Computed values

T2-MgAl2C2 (P-3m1), (10-11) surface, 10.5 Å film by PBEsol+D3 (remark: doubtful: it includes the strain energy of another functional's geometry) → surface energy per unit area 1.89 J/m²
Na2 O4 Se1 (Fddd) by DFT-LDA → average volume per atom 13.2 Å3/atom [expt.: volume 13.94 Å³/atom (diffraction)]
rutile GeO<sub>2</sub>, (100) surface plane, 13.3 Å thick film by r²SCAN → surface energy per unit area 1.19 J/m²
rock-salt KCl (Fm-3m) by GGA-PBEsol → average electronic part of the relative permittivity 2.317, long-wavelength index of refraction (isotropic average) 1.522, birefringence Δn (n<sub>e</sub> − n<sub>o</sub>) 0.000 [expt.: electronic permittivity 2.19, refractive index 1.472 (at 3800 nm)]
Mg4ZnO5 (C2/m) by r²SCAN → average volume per atom 9.3 Å3/atom
Co2 Cu1 Ni1 (C2/m) by LAK → computed band gap E<sub>g</sub> 0.00 eV
Ti, (0001) film, about 12 Å thick by GGA-PBEsol → lattice parameter a 2.897 angstrom, mean nearest-neighbor separation 2.751 angstrom, out-of-plane distance between the outermost atoms 8.992 angstrom
Ge7 Si1 (R3) by DFT-LDA → lattice parameter a 9.667 angstrom, cell length c 5.937 angstrom
Fe2 Pd1 Pt1 (I4/mmm), (100) surface plane, 7.6 Å thick film by GGA-PBEsol → total magnetic moment per atom 1.70 μ_B/atom
cadmoselite (CdSe), (10-10) surface plane, 18.7 Å thick film by PBE+D4 → surface energy per unit area 0.40 J/m²
Cd3 Mg1 (Pm-3m), (111) surface plane, 5.1 Å thick film by GGA-PBE → mean nearest-neighbor separation 3.141 angstrom, height difference between the highest and lowest nuclei in the film 2.796 angstrom, shortest interatomic distance d<sub>min</sub> 3.137 angstrom
Cd3 Se2 Te2 Zn1 (Fmm2) by PET-MAD-S 1.6 (machine-learned potential) → B<sub>0</sub> 44 GPa
Ge3 Si4 Sn1 (P3m1), lead-for-tin substitution, 1 of 4 replaced by GGA-PBEsol → electronic density of states near the Fermi level (within about 0.4 eV) 0.094 states/eV per atom
In1 O4 Sc1 Zn1 (R3m), neutral indium antisite on the zinc site, simulation box of 49 atoms by GGA-PBEsol → mean radial shift ⟨Δr⟩ of the defect's first neighbours (negative if inward) 0.083 angstrom, greatest distance moved by any host atom 0.135 angstrom
Li2 N2 Sn1 (P-3m1), (11-20) surface plane, 8.1 Å thick film by revPBE+D3(BJ) (remark: doubtful: it includes the strain energy of another functional's geometry) → surface energy per unit area 2.24 J/m²
Hg (P6/mmm), (11-20) surface plane, 8.4 Å thick film by GGA-PBEsol → vacuum work function 4.04 eV [expt.: Hg (solid, R-3m): work function 4.49 eV (83 to 234 K, photoelectric threshold)]
YNi2Si2 (I4/mmm), (100) surface, 5.9 Å film by GGA-PBEsol → mean nearest-neighbor separation 2.369 angstrom, height difference between the highest and lowest nuclei in the film 4.128 angstrom, shortest interatomic distance d<sub>min</sub> 2.190 angstrom
S1 Se1 Zn2 (P3m1), neutral zinc vacancy (site 4 of 6), simulation box of 48 atoms by r²SCAN → computed largest gap near E<sub>F</sub> 2.044 eV, computed E<sub>gap</sub> (HOMO-LUMO) 0.000 eV
Co4 Fe7 Ni3 (P4/mmm), zinc-for-iron substitution (site 3 of 4), with 14.3% zinc by r²SCAN → electronic density of states near the Fermi level (within about 0.4 eV) 0.658 states/eV per atom, spin polarisation near the Fermi level -58.18 %, total spin magnetic moment of the cell 27.07 μB, largest local spin magnetic moment μ<sub>spin</sub> 3.112 μB
Mg2SnSiN4 (I-4), (100) surface, 11.8 Å film by PBE+D3 → vacuum work function 5.12 eV
C2 N5 Ti7 (C2/m) by PET-OMat-S (machine-learned potential) → G<sub>H</sub> 177.3 GPa, Hill Young's modulus E<sub>H</sub> 432.6 GPa
Al2 Ga1 In1 O6 (Cm), neutral oxygen vacancy (next to 2 Al and 1 Ga), 30-site supercell, all Δμ = 0 relative to the elemental phases by PBE+D3(BJ) (remark: doubtful: it includes the strain energy of another functional's geometry) → defect formation enthalpy ΔH<sub>f</sub> 4.74 eV
C1 Co2 (Pnnm), (001) surface plane, 4.2 Å thick film by DFT-LDA → vacuum work function 5.45 eV
SnGeSi (P3m1), As substituting for Ge (next to 1 Ge and 3 Sn), 1 in 8 by GGA-PBE (remark: doubtful) → electronic density of states near the Fermi level (within about 0.4 eV) 0.150 states/eV per atom
PtPdSi2 (P21/m), (010) surface, 7.1 Å film by vdW-DF-cx → vacuum work function 4.80 eV
Nb5 S2 Se1 Te1 (Cm) by GGA-PBEsol → crystallographic density D<sub>x</sub> 7.546 g/cc, mean nearest-neighbor separation 2.545 angstrom, lattice parameter a 13.59 angstrom, cell length b 3.391 angstrom, cell length c 9.422 angstrom, lattice angle β of the conventional cell 131.8 deg
Cd3 Hg1 Mg1 Te5 (Imm2), (100) surface plane, 9.4 Å thick film by GGA-PBE → surface energy per unit area 0.20 J/m²
Hf6 O16 Sn1 Zr1 (Amm2) by r²SCAN → enthalpy of formation -3.60 eV atom⁻¹
Be1 Mn4 Os3 Ti8 (Pm-3m) by GGA-PBEsol (remark: doubtful: it includes the strain energy of another functional's geometry) → energy relative to the composition-weighted average of Ti<sub>2</sub>MnOs and Ti<sub>2</sub>MnBe in their Fm-3m forms 20.33 meV atom⁻¹
Pb1 Sn1 Te2 (R-3m) by DFT-LDA → computed E<sub>gap</sub> (HOMO-LUMO) 0.177 eV
B1 N1 (P-6m2), atomically thin sheet, 5-layer stack by HSE → ionisation energy 6.60 eV
Cd1 Hg2 S4 Zn1 (Cm) by Stillinger-Weber (force field) (remark: without LO-TO splitting) → top zone-centre optical mode 423 cm^-1